DFT results

- rhombohedral In6As (R-3m): BLYP average volume per atom 39.3 Å³ per atom
- rhombohedral ordered PbZr0.5Ti0.5O3 (R3m): PBEsol total-energy difference E − E_Pmm2 -3.18 meV per atom
- Sc2TeSe (P3m1): vdW-DF2 (remark: doubtful: the average over energy may be far from the value at the Fermi level itself, and can even change the other way) N(E) within ~0.4 eV of E_F 0.609 states/eV per atom
- monoclinic VTi3Si4 (Pm): LDA N(E) within ~0.2 eV of E_F 0.541 states/eV per atom
- As2Te3 (arsenic tritelluride), 2D form: PBEsol ionization energy 4.73 eV
- cristobalite-type boron arsenate: PBEsol average volume per atom 11.6 Å³ per atom [experiment: volume 11.26 Å³/atom (diffraction)]
- TiWS3Se (P3m1), +1.5% biaxial strain in the (0001) plane: GFN1-xTB (tight binding) N(E) within ~0.2 eV of E_F 0.431 states/eV per atom, strain energy 4.635 meV per atom, average in-plane stress (tensile positive) 2.792 GPa
- monoclinic ordered Sn0.25Si0.75O2 (P2/m), -1.6% isotropic strain within the (001) plane: PBE hole effective mass (harmonic mean over directions) 1.508 m_0
- trigonal V3Mg2O8 (P31c): PBE+U unit cell dimension a 5.915 Å, cell length c 9.493 Å
- tetragonal ordered HgSe0.5Te0.5 (P4/mmm): LDA calculated E_gap 0.00 eV
- SnSi2O6 (C2), +1.5% uniaxial strain along [100]: rigid-ion Morse (force field) strain energy 0.477 meV per atom, uniaxial normal stress (compression negative) 0.774 GPa
- orthorhombic PbSi3Ge4 (Amm2): SevenNet-0 (machine-learned potential) Hill-averaged shear modulus G_H 9.21 GPa, VRH-averaged elastic modulus E 26.05 GPa, ν_H 0.414, longitudinal sound speed in the polycrystalline material 3.573 km/s, transverse sound velocity v_t of the polycrystalline aggregate 1.370 km/s, θ_D^el 159.0 K
- trigonal ordered Hf0.5Ti0.5S2 (P-3m1): GW (G₀W₀@PBE) calculated E_gap 1.25 eV
- hexagonal HfW3Se6Te2 (P-6m2): optB88-vdW average volume per atom 23.8 Å³ per atom
- bct carbon (I4/mmm): PBE average volume per atom 6.0 Å³ per atom [experiment: C (Fd-3m): volume 5.67 Å³/atom (323 K, diffraction)]
- hexagonal ordered Mo0.5W0.5Ru2Co (P-6m2), -2% isotropic strain within the (0001) plane: revPBE net spin moment 0.38 μB/atom